As measured, Ag2GeS3 (Cmc21) has a volume of 22.06 Å³/atom (diffraction). BLYP predicts that orthorhombic Ag2GeS3 (space group No. 36) has a volume per atom of 25 A^3/atom.

Experimentally, Y2Ti2O7 (Fd-3m) has a = 10.09 Å (pyrochlore, X-ray diffraction). HSE06 predicts that pyrochlore Y2Ti2O7 (space group No. 227) has an a of 10.065 angstrom.

When Rh2VSn (I4/mmm) is measured, the volume is 15.04 Å³/atom (diffraction). HSE06+D3 gives Rh2VSn (space group I4/mmm) a volume per atom of 15 A^3/atom.

Measurements on CaF2 (Fm-3m) find a C44 of 34.7 GPa (fluorite, single crystal, 293 K, ultrasonic) and a C66 of 33.8 GPa (fluorite, single crystal). rev-vdW-DF2 predicts that fluorite CaF2 has an elastic constant C33 of 163 GPa, an elastic constant C44 of 32.1 GPa and an elastic constant C66 of 32.1 GPa.

As measured, Ag8SiS6 (Pna21) has a = 15.058, b = 7.436, c = 10.541 Å (298 K, powder XRD, on the paper's own axes). r²SCAN-L gives argyrodite-type Ag8SiS6 (space group No. 33) (remark: it relaxed far from the starting structure) an a of 15.163 angstrom, a b of 7.485 angstrom and a unit-cell parameter c of 10.623 angstrom.

In the lab, Na3AlF6 (P21/c) shows a formation enthalpy of -3284 kJ/mol (cryolite, 298 K). B3LYP gives monoclinic Na3AlF6 an E_form of -3.4 eV atom⁻¹.

PBE0 predicts that scheelite CaWO4 (remark: the highest polar mode's) has a zone-center TO phonon frequency of 806 cm^-1.

vdW-DF2 predicts that tetragonal ZrSiS (space group No. 129) has a longitudinal elastic wave velocity of 6.58 km s⁻¹, a transverse sound velocity of 3.94 km s⁻¹ and a Debye temperature TD of 487 K.

Experimentally, Si3N4 (P63/m) has a volume of 10.39 Å³/atom (200 K, diffraction). PBE0 predicts that gamma-Si3N4 (space group Fd-3m) has a volume per atom of 8 A^3/atom.

As measured, PbMoO4 (I41/a) has a bulk modulus of 72.4 GPa (wulfenite, single crystal, 298 K, adiabatic). optB88-vdW gives wulfenite (PbMoO4) (space group No. 88) a bulk modulus of 73 GPa.

MS2 gives monoclinic Pb2VO2(SeO3)2Cl (space group No. 4) an E_form of -1.4 eV atom⁻¹.

In the lab, CaZn2N2 (P-3m1) shows a band gap of 1.8 eV (trigonal P-3m1, powder, 300 K, diffuse reflectance). G0W0@r²SCAN gives trigonal CaZn2N2 (space group No. 164) (r2SCAN-optimized structure) a calculated electronic band gap of 2.0 eV.

revPBE predicts that dhcp La has a magnetization M of 0.0 μB per atom.

PBEsol predicts that cubic SiP2O7 (space group No. 205) has an E_form of -2.4 eV atom⁻¹.

RPBE gives LaNi12B6 (space group Cmc21) an E_form of -0.4 eV atom⁻¹.

As measured, SnO2 (P42/mnm) has an electronic permittivity of 4 (rutile). r²SCAN with independent particles and HSE06's gap gives rutile SnO2 (r2SCAN-optimized structure) an optical permittivity ε_opt of 3.75.

Experiment gives NiSi (Pnma) a = 5.186, b = 3.331, c = 5.625 Å (powder X-ray diffraction, on the paper's own axes). LAK predicts that orthorhombic NiSi (space group No. 62) has an a of 5.170 angstrom, a b of 3.352 angstrom and a unit-cell parameter c of 5.656 angstrom.

r²SCAN0 gives orthorhombic BaTm2ZnO5 (space group No. 62) (remark: of the electrons alone, at long wavelengths) an index of refraction (n) of 1.94 and a double refraction of 0.0113.

Experimentally, MgS (Fm-3m) has a volume of 17.61 Å³/atom (diffraction). RPBE gives niningerite (MgS) a volume per atom of 18 A^3/atom.

Experiment gives CuH (P63mc) a bulk modulus of 72 GPa (wurtzite, powder, equation of state from earlier experiment). vdW-DF-cx gives CuH (space group P63mc) a bulk modulus of 119 GPa.

In the lab, Re2P (Pnma) shows a bulk modulus of 304 GPa (powder). PET-MAD, Reuss's bound at 300 K, on a structure that the potential relaxed and DFT didn't gives orthorhombic Re2P (space group No. 62) a bulk modulus of 237 GPa.

In the lab, CuI (F-43m) shows a zone-centre TO phonon of 16.6 meV (zincblende, 4 K). HSEsol gives gamma-CuI (space group F-43m) a zone-center TO phonon frequency of 137 cm^-1.

In experiments on Co3S4 (Fd-3m), a = 9.416 Å (spinel). B3LYP predicts that spinel Co3S4 has an a of 9.699 angstrom.

BLYP gives cubic FeAl2O4 (space group No. 227) (remark: in its own antiferromagnetic order) a magnetization M of 0.0 μB per atom.

r²SCAN0 gives La2Hf2O7 pyrochlore (remark: the highest polar mode's) a zone-center TO phonon frequency of 512 cm^-1.

Experimentally, VN (Fm-3m) has a volume of 8.82 Å³/atom (293 K, diffraction). PET-OMat (a learned potential that was trained on PBE), at its own relaxed structure and not DFT's predicts that rock-salt VN (space group No. 225) has a volume per atom of 9 A^3/atom.

Measurements on FeGe (P213) find an ordered moment of 1 μB (cubic B20, for Fe, quoted from earlier work). optB86b-vdW predicts that B20 FeGe has a Fe spin magnetic moment ms of 1.13 Bohr magnetons.

As measured, SrAl2O4 (P21) has a volume of 13.71 Å³/atom (diffraction). SCAN gives α-SrAl2O4 a volume per atom of 14 A^3/atom.

When Cd4P2I3 (Pbca) is measured, the volume is 28.83 Å³/atom (diffraction). PBEsol predicts that orthorhombic Cd4P2I3 (space group No. 61) has a volume per atom of 28 A^3/atom.

When BiSeI (Pnma) is measured, the optical gap is 1.32 eV (light polarised E perpendicular to c). r²SCAN0 gives orthorhombic BiSeI (space group No. 62) (structure relaxed with r2SCAN+rVV10) a calculated electronic band gap of 3.0 eV.

OFR2 predicts that Ti2GeC MAX phase (space group P63/mmc) has a rigidity modulus μ of the isotropic aggregate of 113 GPa, a Young's modulus (isotropic average) of 277 GPa, a ν_iso of 0.225, an elastic constant C11 of 303 GPa, an elastic constant C12 of 84.7 GPa and an elastic constant C13 of 106 GPa.

Experimentally, AgI (P63mc) has a shear modulus of 4.4 GPa (β), a Young's modulus of 12 GPa (β), a Poisson's ratio of 0.413 (wurtzite, 298 K, Hill average of measured single-crystal constants, ultrasonic pulse), a C11 of 29.3 GPa (β, single crystal, 298 K, constant electric field), a C12 of 21.3 GPa (β, single crystal, 298 K, constant electric field) and a C13 of 19.6 GPa (β, single crystal, 298 K, constant electric field). r²SCAN0 gives β-AgI (space group P63mc) a rigidity modulus μ of the isotropic aggregate of 5.09 GPa, a Young's modulus (isotropic average) of 14.4 GPa, a ν_iso of 0.414, an elastic constant C11 of 34.5 GPa, an elastic constant C12 of 25.1 GPa and an elastic constant C13 of 22.9 GPa.